DFT results

Crystal; Symmetry; System; experiment; Method; Remark; Result
SrInP; P3m1; -; -; PBEsol; -; theoretical band gap 0.5 eV
ScTe (scandium monotelluride); P6_3/mmc; 3 GPa; ScTe (P63/mmc) at ambient pressure: volume = 24.71 Å³/atom (293 K, diffraction); PET-OMat-S (machine-learned potential); -; mean atomic volume 24 Å3/atom
vanadium dioxide(R); -; -0.75% (110) biaxial strain; -; rev-vdW-DF2; -; net magnetization 0.3 μB per atom
Pb2TeSe6; C2/m; -; -; LDA; -; mean atomic volume 26 Å3/atom
RhAuSn2; P-3m1; -; -; PBEsol; -; "min. optical phonon freq. at Γ (imag. as negative) 84.22 1/cm; phonon-induced electrical resistivity parallel to the basal plane at 300 K 9.253 μΩ·cm; ρph(300 K) along c 22.85 μΩ·cm; λe-ph 0.432; average distance an electron travels between collisions at 300 K 9.375 nm"
Ti5Ru; Cmmm; -; -; SG4; -; formation energy -0.2 eV per atom
ScAlO3 (scandium aluminate); Pmc2_1; cell parameters taken from YAlO3; -; evGW@r2SCAN; -; theoretical minimum direct band gap 6.952 eV
TiAs2O6Br2; P-3; -; -; HSE06+D3(BJ); doubtful; reciprocal of the direction-averaged inverse hole effective mass 2.522 m₀
KRb2TeF; P4/mmm; -; -; PBEsol; -; theoretical band gap 2.1 eV
TiSnTe4; P3m1; ε_biax = +1.5% in the (0001) plane, all other strains zero; -; r2SCAN+rVV10; -; "nearest-neighbor distance averaged over all atoms 2.874 angstrom; shortest Te–neighbor distance in the first coordination shell 2.817 angstrom; longest Te–X distance (X = first-shell neighbor) 2.931 angstrom"
Ga3Al3P4As2; P3m1; -; -; PBEsol; -; "C13 40.54 GPa; C33 160.6 GPa; C44 40.63 GPa; isotropic Poisson ratio (VRH) 0.258; HV (empirical estimate) 6.986 GPa; longitudinal acoustic velocity (polycrystalline average) 6.190 km/s"
Al3GaPAsSb2; Amm2; -; -; r2SCAN-L; -; formation energy -0.4 eV per atom
Al2WO6; P-31m; at 5 GPa; -; r2SCAN; -; "cell length a 4.727 angstrom; c-axis lattice parameter 4.248 angstrom; D_calc 6.742 g/cm^3; nearest-neighbor distance averaged over all atoms 1.885 angstrom; shortest W–neighbor distance in the first coordination shell 1.918 angstrom; longest W–X distance (X = first-shell neighbor) 1.918 angstrom"
K2Cd2SSe2; C2/m; -; -; mBEEF; doubtful; reciprocal of the direction-averaged inverse hole effective mass 0.845 m₀
RhPtCu4; P4/mmm; -; -; PBEsol; -; mean atomic volume 12 Å3/atom
Ge2STe; R3m; -; -; r2SCAN0; -; theoretical band gap 1.5 eV
B20 ruthenium monosilicide; -; uniaxially strained by +0.5% along [110]; -; HSE06; -; min. optical phonon freq. at Γ (imag. as negative) 177.2 1/cm
C6Br4O6Ru2; C2/m; -; -; PET-OMat-S+D3(BJ) (machine-learned potential); -; mean atomic volume 20 Å3/atom
CS14; R-3m; 3 GPa; -; vdW-DF-cx; -; theoretical band gap 1.9 eV
MgZnS2; P3m1; 4 GPa; -; PBEsol+D3(BJ); -; mean atomic volume 19 Å3/atom
CaO2 (calcium peroxide); Pna2_1; ε_biax = -3% in the (001) plane, all other strains zero; -; HSE06; -; theoretical minimum direct band gap 5.988 eV
KVOBr3Cl; P1; +1.5% (001) biaxial strain; -; r2SCAN; doubtful: two programs disagree under PBEsol; cell length a 4.329 angstrom
B4AsP3; P63mc; -; -; PBEsol; -; "reciprocal of the direction-averaged inverse hole effective mass 0.345 m₀; Hill shear modulus 154.3 GPa; Hill-averaged Young's modulus 351.7 GPa; C11 390.5 GPa; C12 62.80 GPa; C13 28.29 GPa"
AgBiO2; P2_1/m; -; -; HSE06; -; theoretical band gap 2.3 eV